First-principles data

PBEsol gives AuAsSSe (R3m) (at 3 GPa) (remark: doubtful) a c-axis lattice parameter of 22.52 Å.

GFN1-xTB (tight binding) gives WMoS4 (P-6m2) (+3% biaxial strain in the (0001) plane) (remark: doubtful: it relaxed to a cell whose proportions differ from the given one's by over 8%) a calculated Eg (direct) of 0.827 eV. Experimentally, unstrained WMoS4 (alloy, P63/mmc) has a smallest direct gap of 1.92 eV (80 K, reflectance).

HSE06@PBE gives BaZnF₄ (Cmc2₁) a calculated Eg (direct) of 7.159 eV.

PBEsol predicts that an ultrathin sheet of NbS₂ has a density of states within about 0.2 eV of the Fermi energy of 0.839 states/eV per atom and a mean 2D Young's modulus of 93.74 N/m.